Computed values

YMn2O4 [C2/c], +2% biaxial strain parallel to (001) by PBE (remark: not the ground state) -> unit-cell parameter a 9.087 angstrom, b 8.886 angstrom, lattice constant c 6.338 angstrom, volumetric mass density 4.668 g/cc, avg. NN distance r_NN 2.039 angstrom, minimum first-shell coordination distance d_min of Y 2.257 angstrom
InGaNAs [P3m1] by PBEsol -> unit-cell parameter a 3.755 angstrom, lattice constant c 18.53 angstrom, volumetric mass density 6.023 g/cc, avg. NN distance r_NN 2.199 angstrom, minimum first-shell coordination distance d_min of Ga 1.924 angstrom, distance from Ga to its farthest first-shell neighbor 2.438 angstrom
Na6Cl5Br [Cmmm], -0.5% biaxial strain parallel to (010) by PBE -> unit-cell parameter a 5.722 angstrom, b 17.27 angstrom, lattice constant c 5.719 angstrom, volumetric mass density 2.322 g/cc, avg. NN distance r_NN 2.838 angstrom, minimum first-shell coordination distance d_min of Na 2.794 angstrom
HoNi4S7 [Pmmn] by PBE -> unit-cell parameter a 4.393 angstrom, b 16.01 angstrom, lattice constant c 5.824 angstrom
Ag2I3 [R-3c], at 4.5 gigapascals by r²SCAN -> unit-cell parameter a 7.110 angstrom, lattice constant c 19.81 angstrom, volumetric mass density 6.850 g/cc, avg. NN distance r_NN 2.890 angstrom, minimum first-shell coordination distance d_min of Ag 2.890 angstrom, distance from Ag to its farthest first-shell neighbor 2.908 angstrom
zirconium diphosphide [Pnma], uniaxially strained by +3% along [010] by PBE -> unit-cell parameter a 6.459 angstrom, b 3.626 angstrom, lattice constant c 8.752 angstrom, volumetric mass density 4.964 g/cc, avg. NN distance r_NN 2.615 angstrom, minimum first-shell coordination distance d_min of Zr 2.709 angstrom; vs observed: ZrP2 (distorted PbCl2 type, orthorhombic, Pnma): a = 6.493, b = 3.512, c = 8.743 Å (Pnma setting, powder XRD, on the paper's own axes); unstrained ZrP2 (Pnma): density = 5.098 g/cm³ (X-ray)
Sn2Si3Ge4C [P3m1] by PBE -> unit-cell parameter a 3.954 angstrom, lattice constant c 16.58 angstrom, volumetric mass density 4.617 g/cc, avg. NN distance r_NN 2.360 angstrom, minimum first-shell coordination distance d_min of Sn 2.567 angstrom, distance from Sn to its farthest first-shell neighbor 2.668 angstrom
WMoO6 [P21], +3% uniaxial strain along [100] by PBEsol -> unit-cell parameter a 4.017 angstrom, b 7.515 angstrom, lattice constant c 7.364 angstrom, volumetric mass density 5.614 g/cc, avg. NN distance r_NN 1.789 angstrom, minimum first-shell coordination distance d_min of O 1.723 angstrom
LaPd2Si2 [I4/mmm], +0.75% biaxial strain in the (001) plane by PBE -> unit-cell parameter a 4.336 angstrom, lattice constant c 9.898 angstrom, volumetric mass density 7.278 g/cc, avg. NN distance r_NN 2.627 angstrom, minimum first-shell coordination distance d_min of Si 2.409 angstrom, distance from Si to its farthest first-shell neighbor 2.513 angstrom; vs observed: unstrained LaPd2Si2 (ThCr2Si2-type tetragonal, I4/mmm): a = 4.284, c = 9.862 Å (powder X-ray diffraction)
GeSi3O8 [Cmmm] by PBEsol -> unit-cell parameter a 5.988 angstrom, b 6.034 angstrom, lattice constant c 5.466 angstrom, volumetric mass density 4.790 g/cc, avg. NN distance r_NN 1.781 angstrom
SiC [I-4m2], -1% biaxial strain in the (001) plane by PBEsol -> unit-cell parameter a 2.930 angstrom, lattice constant c 24.27 angstrom, volumetric mass density 3.196 g/cc, avg. NN distance r_NN 1.806 angstrom, minimum first-shell coordination distance d_min of C 1.700 angstrom, distance from C to its farthest first-shell neighbor 1.868 angstrom; vs observed: unstrained SiC (2H wurtzite, P63mc): density = 3.2 g/cm³ (single crystal, X-ray density, X-ray diffraction)
Sn3Ge3Si2 [P3m1], at 1.5 gigapascals by PBE -> unit-cell parameter a 4.181 angstrom, lattice constant c 14.02 angstrom, volumetric mass density 4.931 g/cc, avg. NN distance r_NN 2.538 angstrom, minimum first-shell coordination distance d_min of Sn 2.604 angstrom, distance from Sn to its farthest first-shell neighbor 2.804 angstrom
CoGe2 [Cmce], -0.5% biaxial strain in the (001) plane by PBEsol -> unit-cell parameter a 10.71 angstrom, b 5.559 angstrom, lattice constant c 5.609 angstrom, volumetric mass density 8.118 g/cc, avg. NN distance r_NN 2.435 angstrom, minimum first-shell coordination distance d_min of Co 2.431 angstrom; vs observed: unstrained CoGe2 (face-centered orthorhombic): density = 7.5 g/cm³
Sc2PBr2Cl [Pmmm], +1% biaxial strain in the (010) plane by PBE -> unit-cell parameter a 5.232 angstrom, b 5.350 angstrom, lattice constant c 5.429 angstrom, volumetric mass density 3.454 g/cc, avg. NN distance r_NN 2.636 angstrom, minimum first-shell coordination distance d_min of Cl 2.616 angstrom
rock-salt lead selenide [Fm-3m] by PBE -> unit-cell parameter a 6.213 angstrom, volumetric mass density 7.927 g/cc, avg. NN distance r_NN 3.106 angstrom, minimum first-shell coordination distance d_min of Se 3.106 angstrom, distance from Se to its farthest first-shell neighbor 3.106 angstrom; vs observed: a = 6.122 Å (cubic), density = 8.274 g/cm³ (NaCl type, 300 K)
Zn8S7Se [P3m1], at 20 gigapascals by PBEsol -> unit-cell parameter a 3.591 angstrom, lattice constant c 23.57 angstrom, volumetric mass density 5.213 g/cc, avg. NN distance r_NN 2.195 angstrom, minimum first-shell coordination distance d_min of Se 2.273 angstrom, distance from Se to its farthest first-shell neighbor 2.289 angstrom